Computed values

[DFT (PBEsol)] InB3Sb2As2 [Amm2]: crystal density = 5.914 g/cm^3, average nearest-neighbor distance = 2.219 angstrom, cell parameter a = 3.568 angstrom, b lattice parameter = 7.844 angstrom, c lattice constant = 10.85 angstrom, mean first-shell distance at the Sb site = 2.343 angstrom
[DFT (PBEsol)] ScTl2InCl6 [R3], -3% uniaxial strain along [1-100]: energy relative to the unstrained structure = 0.709 meV per atom, uniaxial stress (tension positive) = -0.237 GPa
[HSE06 hybrid DFT] TiZrSSe3 [P3m1], on the lattice of TiPtSSe3 (remark: doubtful): calculated minimum direct band gap = 0.747 eV
[DFT (PBEsol)] Mg₂SSe [I4̄2d] (remark: without LO-TO splitting): ω_max(Γ) = 333 cm^-1
[HSE06 hybrid DFT] rock-salt GaN [Fm-3m], +2% uniaxial strain along [001], other dimensions held: calculated band-gap energy = 1.64 eV [expt.: unstrained GaN (adamantine): band gap 3.4 eV (300 K)]
[r2SCAN meta-GGA] wurtzite-stannite MgCu₂SiSe₄, +1.2% [010] uniaxial strain: wavenumber of the lowest-lying optical phonon at the Brillouin zone centre (negative if imaginary) = 45.16 cm^-1, one-third of the trace of the high-frequency dielectric tensor = 7.042, isotropically averaged refractive index n(λ → ∞) = 2.654
[r²SCAN+SOC] α-Sr2VO4 [I4/mmm]: magnetization M = 0.14 μB/atom
[mTASK] NaAlS₂ [C2]: me* = 0.88 m0
[DFT (PBEsol)] RbBrCl₂ [R3̄m]: wavenumber of the lowest-lying optical phonon at the Brillouin zone centre (negative if imaginary) = 52.22 cm^-1, one-third of the trace of the high-frequency dielectric tensor = 3.396, isotropically averaged refractive index n(λ → ∞) = 1.843, double refraction (ne − no) = 0.591
[r²SCAN+rVV10] Ge₂NiCl₆ [P3̄]: calculated band-gap energy = 1.91 eV
[r2SCAN meta-GGA] GaPSe3Te [P1]: average volume per atom = 28.8 Å^3/atom
[LAK] WMo₂Pt [Ama2] (remark: doubtful: it includes the strain energy of another functional's geometry): heat of formation = -0.03 eV atom⁻¹
[MACE-MPA-0 (machine-learned potential)] MgIr₂ [Fd3̄m]: wavenumber of the lowest-lying optical phonon at the Brillouin zone centre (negative if imaginary) = 11.04 cm^-1
[r2SCAN meta-GGA] HfPt₇ [Fm3̄m]: crystal density = 20.39 g/cm^3, average nearest-neighbor distance = 2.812 angstrom, cell parameter a = 7.952 angstrom, mean Hf-site bond distance (CN = 12) = 2.812 angstrom
[DFT (PBEsol)] Al3N2Sb [P3m1], on the lattice of Al3N2As (remark: without LO-TO splitting): ω_max(Γ) = 750 cm^-1
[rVV10] Hf₂SnPtSe₈ [P2/m], -2.4% [100] uniaxial strain (remark: without LO-TO splitting): ω_max(Γ) = 223 cm^-1
[HSE06+D3] CuC₄N₃ [Ima2]: calculated minimum direct band gap = 4.187 eV
[DFT (PBEsol)] Be₂Mg₂Se₃Te [R3m], +2% [11̄00] uniaxial strain: energy relative to the unstrained structure = 1.754 meV per atom, uniaxial stress (tension positive) = 1.226 GPa
[SCAN+rVV10] NaLiZnO₂ [P3m1]: heat of formation = -1.80 eV atom⁻¹
[HSE06 hybrid DFT] ScHfV2P2 [I4mm] (remark: without LO-TO splitting): ω_max(Γ) = 387 cm^-1
[SevenNet-l3i5 (machine-learned potential)] Sc₂PtO₂ [I4/mmm] (remark: without LO-TO splitting): ω_max(Γ) = 585 cm^-1
[HSE06 hybrid DFT] Y₅ScWO₁₂ [P1]: average volume per atom = 13.1 Å^3/atom
[HSE06 hybrid DFT] BNbO₄ [F4̄3m], +1% equibiaxial strain in (001): calculated minimum direct band gap = 6.193 eV
[HISS] Li [Im-3m], +2.4% uniaxial strain along [001]: average volume per atom = 21.4 Å^3/atom [expt.: unstrained Li (Im-3m): volume 21.05 Å³/atom (20 K, diffraction)]